First-principles data

DFT-PBEsol predicts that CuAu-ordered GaAlN2 (space group P-4m2) has a relative energy E_rel (reference: Cm structure) of 10.07 meV/atom.

DFT-PBE gives tetragonal MnHfSr₂O₆ (space group P4/mmm, no. 123) (remark: not the ground state) a mean atomic volume of 12.9 Å³ per atom.

DFT (r2SCAN) predicts that orthorhombic Cd₃SSeTe (space group Imm2, no. 44) has a mean atomic volume of 29.7 Å³ per atom.

DFT-PBE predicts that cubic ordered Sc₀.₇₅In₀.₂₅N (space group Pm3̄m, no. 221) (ε_biax = -2.4% in the (001) plane, all other strains zero) has an average nearest-neighbour interatomic distance of 2.231 angstrom, a shortest Sc nearest-neighbour distance of 2.231 angstrom and a maximum distance from Sc to its first-shell neighbors of 2.286 angstrom.

DFT-PBE gives trigonal ordered In₀.₅Al₀.₅N (space group P3m1, no. 156) ((0001)-plane biaxial strain: +1.5%) a mean atomic volume of 13.5 Å³ per atom.

PBE0@PBE gives a sheet of MoSSe (+2% biaxial strain in its plane) a VBM depth below vacuum of 6.11 eV.

When TaC (Fm-3m) is measured, the volume is 11.04 Å³/atom (diffraction). SCAN gives rock-salt TaC (space group Fm-3m) a mean atomic volume of 11.0 Å³ per atom.

PET-OMat-S (machine-learned potential) gives monoclinic ReVNb₂ (space group P2/m, no. 10) (+2% [010] uniaxial strain, lateral dimensions fixed) (remark: without LO-TO splitting) a highest-frequency Γ mode without LO–TO splitting of 273 1/cm.

DFT-PBE gives Fe2Co2Pt3 (space group I4mm) a net spin moment of 1.46 Bohr magnetons per atom.

PET-MAD-S 1.6 (machine-learned potential) predicts that trigonal Al₄PAs₂Sb (space group P3m1, no. 156) has a ΔHf of -0.50 eV/atom.

DFT-PBEsol gives orthorhombic Ni₂PtFe (space group Pmma, no. 51) ((100)-plane biaxial strain: +3%) (remark: doubtful) an elastic strain energy of 26.78 meV/atom.

SCAN gives tetragonal ScP₂S₄I (space group P4/mmm, no. 123) (pressurized to 6 GPa) a density of states within about 0.2 eV of the Fermi energy of 0.233 states/eV per atom.

rev-vdW-DF2 predicts that trigonal MoW₃Se₆Te₂ (space group P3m1, no. 156) ((0001)-plane biaxial strain: -1.5%) has a harmonic mean of the directional hole effective masses of 1.150 m_e.

DFT-PBE predicts that PbTiO2Se (space group P4/mmm) (on the lattice of PbTiO2S) (remark: without LO-TO splitting) has a highest-frequency Γ mode without LO–TO splitting of 374 1/cm.

DFT-PBEsol gives hexagonal Al₂NbCs₃B₃ (space group P6̄2m, no. 189) (lattice fixed to that of Cs₃NbAl₂C₃) a density of states within about 0.2 eV of the Fermi energy of 0.929 states/eV per atom.

DFT-PBE gives YNiB2C2 (space group I4/mmm) a ΔHf of -0.11 eV/atom.

optB88-vdW gives CdSn3O4 (space group P4mm) a harmonic mean of the directional hole effective masses of 1.140 m_e.

DFT-PBE gives monoclinic Al₂ZnP₂I₂ (space group C2, no. 5) ((001)-plane biaxial strain: -1%) an electron effective mass m* of 0.47 m_e.

DFT (r2SCAN) gives WCuAl10 (space group R-3) a ρ_calc of 4.712 g/cm³, an average nearest-neighbour interatomic distance of 2.729 angstrom, a unit-cell edge length a of 4.869 angstrom, a unit cell dimension c of 26.64 angstrom and an average distance from the W site to its 12 nearest neighbors of 2.773 angstrom.

PBE0@PBE predicts that monoclinic Zn₂CdMg₃O₆ (space group Cm, no. 8) (ε_biax = +2% in the (001) plane, all other strains zero) has a computed minimum direct band gap of 3.551 eV.

DFT-PBEsol predicts that cubic Al₂LuLaO₆ (space group Fm3̄m, no. 225) has a harmonic mean of the directional hole effective masses of 0.766 m_e.

DFT-PBEsol gives tetragonal CoMnLi₂P₂ (space group P4̄m2, no. 115) ((001)-plane biaxial strain: +1%) a frequency of the lowest Γ-point optical mode (negative values denote imaginary frequencies) of 234.6 1/cm.

SevenNet-l3i5 (machine-learned potential) predicts that ScHf3Al12 (space group P4mm) has a mean atomic volume of 17.3 Å³ per atom.

In experiments on LaAlO3 (R-3c), the band gap is 5.6 eV (single crystal, optical measurement). DFT-PBEsol predicts that rhombohedral LaAlO3 (space group R-3c) has a computed bandgap of 3.95 eV.